- ordered Ba0.5Ca0.5Ge2O5 (space group P1, no. 1): r2SCAN meta-GGA volume 12.1 Å³ per atom
- BaGaSi (space group Pmmm): DFT (PBEsol) volume 25.8 Å³ per atom
- Ir2FeNi (space group I-4m2): HSE06 hybrid DFT volume 13.0 Å³ per atom
- Co2RhAl (space group P4/mmm, no. 123): r2SCAN-L volume 12.4 Å³ per atom
- MgNiCuZn (space group F-43m, no. 216), 5 GPa: HSE06 hybrid DFT volume 12.8 Å³ per atom
- CaPdNiP2 (space group I-4m2, no. 119), [001] axis strained uniaxially by +1.2%: PET-OMat-S (machine-learned potential) volume 15.8 Å³ per atom
- Gd3GaO (space group Pm-3m, no. 221): r2SCAN meta-GGA (remark: not the ground state) volume 21.6 Å³ per atom
- NbGeAs (space group I4mm): DFT (PBEsol) volume 16.0 Å³ per atom
- AuInTe2 (space group I-42d, no. 122): optB88-vdW volume 35.0 Å³ per atom
- fluorite-type strontium dichloride (space group Fm-3m, no. 225): DFT (PBEsol) volume 27.4 Å³ per atom [experiment: volume 28.23 Å³/atom (diffraction)]
- CaAu2Ge2 (space group I4/mmm, no. 139): PET-OMat-S (machine-learned potential) volume 21.2 Å³ per atom [experiment: volume 20.08 Å³/atom (diffraction)]
- W2Mo2Si7Ge (space group I4mm), at 4.5 GPa: r2SCAN meta-GGA volume 13.3 Å³ per atom
- ordered Sr0.5Ca0.5I2 (space group P2/m, no. 10), biaxial ε∥ = -1%, (100) plane: rev-vdW-DF2 volume 42.5 Å³ per atom
- BaIr2O6 (space group P-31m): DFT-LDA volume 14.4 Å³ per atom
- CuCo2Ni2 (space group C2/m, no. 12): HSE06 hybrid DFT (remark: doubtful: the cell isn't fully relaxed) volume 11.8 Å³ per atom
- TaNbMoRh (space group P4mm, no. 99): DFT (PBEsol) volume 16.0 Å³ per atom
- Sr2H3Br (space group P-3m1, no. 164): DFT (PBEsol) volume 17.3 Å³ per atom
- Nb10FeRe (space group I4/mmm, no. 139): r2SCAN meta-GGA volume 17.2 Å³ per atom
- Sc4IrZn3 (space group P4/mmm): r2SCAN meta-GGA volume 17.9 Å³ per atom
- RuPt3 (space group Pm-3m, no. 221): HISS+SOC volume 14.5 Å³ per atom
- ScAg2In4 (space group P4/mmm, no. 123): DFT-LDA volume 20.7 Å³ per atom
- LiInGeF6 (space group P312, no. 149): HSE06 hybrid DFT volume 15.7 Å³ per atom
- ordered Sr0.5Ca0.5PtGa2 (space group Amm2, no. 38): PET-OMat-S (machine-learned potential) volume 20.9 Å³ per atom
- potassium metazirconate (space group Cmmm, no. 65): DFT-LDA volume 15.1 Å³ per atom [experiment: K2ZrO3 (Pnma): volume 18.20 Å³/atom (diffraction)]